Computed values

* cubic perovskite CoSrO₃, (111) plane strained biaxially by +2%, remaining dimensions unchanged: PBEsol electronic density of states near the Fermi level (within about 0.2 eV) 0.685 states/eV per atom, spin polarization near E_F -74.11 %, largest atomic spin magnetic moment 1.837 μB, E_strained − E_unstrained 10.26 meV/atom, mean biaxial stress (tension positive) 7.602 GPa; vs experiment: unstrained CoSrO3 (cubic perovskite, Pm-3m): ordered moment = 2.1 μB (polycrystal, for Co, electrochemical synthesis)
* rhombohedral TaAsI (R3m), P = 1 GPa: rVV10 (remark: doubtful: the average over energy may be far from the value at the Fermi level itself, and can even change the other way) electronic density of states near the Fermi level (within about 0.2 eV) 0.508 states/eV per atom
* hexagonal MoTiN₂ (P6̄m2): PBEsol electronic density of states near the Fermi level (within about 0.2 eV) 0.337 states/eV per atom, mean carrier speed at the Fermi energy 2.043 10⁵ m/s
* tetragonal ZrTiC₂ (P4/mmm): LDA electronic density of states near the Fermi level (within about 0.2 eV) 0.159 states/eV per atom
* TiNiSi2 (Pmn21): PBEsol electronic density of states near the Fermi level (within about 0.2 eV) 0.360 states/eV per atom
* tetragonal RuZrSr₂O₆ (I4/m), (001) plane strained biaxially by -4.5%: PBEsol (remark: doubtful: the average over energy may be far from the value at the Fermi level itself, and can even change the other way) electronic density of states near the Fermi level (within about 0.2 eV) 0.294 states/eV per atom
* tetragonal Pd₃Ni₅ (I4/mmm): LDA electronic density of states near the Fermi level (within about 0.2 eV) 1.787 states/eV per atom, spin polarization near E_F -74.96 %, largest atomic spin magnetic moment 0.781 μB
* cubic IrSi₂ (Fm3̄m), under uniaxial strain of +2.4% in the [001] direction: r2SCAN electronic density of states near the Fermi level (within about 0.2 eV) 0.314 states/eV per atom, mean carrier speed at the Fermi energy 8.662 10⁵ m/s, E_strained − E_unstrained 0.529 meV/atom, uniaxial stress (+ tensile, − compressive) 0.756 GPa
* HfMoSeTe3 (P3m1), -1% biaxial strain in the (0001) plane: LDA electronic density of states near the Fermi level (within about 0.2 eV) 0.364 states/eV per atom
* cubic Laves phase NaAu₂, in the Au₂Bi lattice: PBEsol electronic density of states near the Fermi level (within about 0.2 eV) 0.242 states/eV per atom, VRH shear modulus G 24.45 GPa, E_Hill 65.07 GPa, single-crystal elastic constant C11 87.93 GPa, single-crystal elastic constant C12 51.91 GPa, single-crystal elastic constant C44 30.01 GPa
* hexagonal NbZrB₄ (P6/mmm): PBEsol electronic density of states near the Fermi level (within about 0.2 eV) 0.230 states/eV per atom, VRH shear modulus G 235.9 GPa, E_Hill 550.5 GPa, single-crystal elastic constant C11 600.5 GPa, single-crystal elastic constant C12 94.06 GPa, single-crystal elastic constant C13 155.3 GPa
* hexagonal SnSTe (P6₃mc): LDA electronic density of states near the Fermi level (within about 0.2 eV) 0.616 states/eV per atom
* hexagonal Sn₂Ag (P6/mmm), in the AgBi₂ lattice: PBE electronic density of states near the Fermi level (within about 0.2 eV) 0.534 states/eV per atom, mean carrier speed at the Fermi energy 8.080 10⁵ m/s
* cubic Ni₄N (P4̄3m), (001) plane strained biaxially by +2%: PBE electronic density of states near the Fermi level (within about 0.2 eV) 0.877 states/eV per atom, E_strained − E_unstrained 0.346 meV/atom, mean biaxial stress (tension positive) 0.313 GPa
* tetragonal Gd₂MgGe₂ (P4/mbm), under uniaxial strain of +1.5% in the [001] direction: PBE electronic density of states near the Fermi level (within about 0.2 eV) 0.356 states/eV per atom, spin polarization near E_F -6.28 %, largest atomic spin magnetic moment 6.813 μB, E_strained − E_unstrained 1.539 meV/atom, uniaxial stress (+ tensile, − compressive) 1.399 GPa
* hexagonal Ni₆BSi₂ (P6̄2m), uniaxial ε_[0001] = +1.6%, ε_⊥ = 0: PBEsol electronic density of states near the Fermi level (within about 0.2 eV) 0.439 states/eV per atom, E_strained − E_unstrained 1.871 meV/atom, uniaxial stress (+ tensile, − compressive) 3.745 GPa
* tetragonal NiPt₂Fe (P4/mmm): RPBE electronic density of states near the Fermi level (within about 0.2 eV) 1.119 states/eV per atom, mean carrier speed at the Fermi energy 3.346 10⁵ m/s, spin polarization near E_F -58.44 %, largest atomic spin magnetic moment 3.068 μB
* body-centered cubic Ta, P = 10 GPa: r2SCAN electronic density of states near the Fermi level (within about 0.2 eV) 1.197 states/eV per atom, mean carrier speed at the Fermi energy 6.534 10⁵ m/s, polarization-averaged intraband plasma energy 9.335 eV, ρ_0λ averaged over transport directions 4.123 10⁻¹⁶ Ω m²; vs experiment: Ta (Im-3m) at ambient pressure: plasma energy = 7.2 eV (295 K, Drude fit)
* 1T-TiSe2 (P-3m1): PBEsol electronic density of states near the Fermi level (within about 0.2 eV) 0.313 states/eV per atom, mean carrier speed at the Fermi energy 3.948 10⁵ m/s
* TiCo2Al (P4/mmm), -2.4% uniaxial strain along [001], other dimensions held: PBEsol electronic density of states near the Fermi level (within about 0.2 eV) 0.622 states/eV per atom, mean carrier speed at the Fermi energy 3.142 10⁵ m/s, E_strained − E_unstrained 8.346 meV/atom, uniaxial stress (+ tensile, − compressive) -8.920 GPa
* trigonal TiHfCl₆ (P312), P = 3 GPa: r2SCAN electronic density of states near the Fermi level (within about 0.2 eV) 0.691 states/eV per atom, spin polarization near E_F 100 %, largest atomic spin magnetic moment 1.382 μB
* CsCl-type ZnAg, uniaxial ε_[111] = +1%, ε_⊥ = 0: PBEsol+SOC electronic density of states near the Fermi level (within about 0.2 eV) 0.251 states/eV per atom, mean carrier speed at the Fermi energy 13.93 10⁵ m/s
* orthorhombic Pt₂GeSi (Pmn2₁), (010) plane strained biaxially by +0.75%: PBE (remark: doubtful: the k-mesh, or the interpolation on it, may be too coarse) electronic density of states near the Fermi level (within about 0.2 eV) 0.254 states/eV per atom
* monoclinic InCuTe₂ (C2/m), (100) plane strained biaxially by -1%: PBE electronic density of states near the Fermi level (within about 0.2 eV) 0.644 states/eV per atom, mean carrier speed at the Fermi energy 5.765 10⁵ m/s, E_strained − E_unstrained 1.263 meV/atom, mean biaxial stress (tension positive) -0.640 GPa
* rhombohedral Sn₂Ag₃Cu₃ (R3m): PBE electronic density of states near the Fermi level (within about 0.2 eV) 0.236 states/eV per atom
* Ag3Al5 (P4/mmm), +3% biaxial strain in the (001) plane: WC electronic density of states near the Fermi level (within about 0.2 eV) 0.349 states/eV per atom
* cubic Nb₃Ta (Fm3̄m): revPBE electronic density of states near the Fermi level (within about 0.2 eV) 1.506 states/eV per atom, mean carrier speed at the Fermi energy 5.146 10⁵ m/s
* monoclinic Nb₂TiHfN₄ (P2/m), uniaxial ε_[001] = +1%, ε_⊥ = 0: LAK electronic density of states near the Fermi level (within about 0.2 eV) 0.396 states/eV per atom, E_strained − E_unstrained 1.499 meV/atom, uniaxial stress (+ tensile, − compressive) 4.635 GPa
* trigonal GaIn₂Sb₃ (P3m1), (101̄0) plane strained biaxially by +4.5%, remaining dimensions unchanged: WC electronic density of states near the Fermi level (within about 0.2 eV) 0.050 states/eV per atom
* hcp Ru (P6₃/mmc): r2SCAN+rVV10 electronic density of states near the Fermi level (within about 0.2 eV) 0.748 states/eV per atom, mean carrier speed at the Fermi energy 7.194 10⁵ m/s
* Ca2Cd3Si (R-3m): revPBE electronic density of states near the Fermi level (within about 0.2 eV) 0.479 states/eV per atom
* L10 PtFe: LDA (VWN) electronic density of states near the Fermi level (within about 0.2 eV) 0.686 states/eV per atom, mean carrier speed at the Fermi energy 4.850 10⁵ m/s, spin polarization near E_F -28.88 %, largest atomic spin magnetic moment 2.811 μB; vs experiment: ordered moment = 2.8 μB (for Fe, by neutron diffraction, on a bulk sample)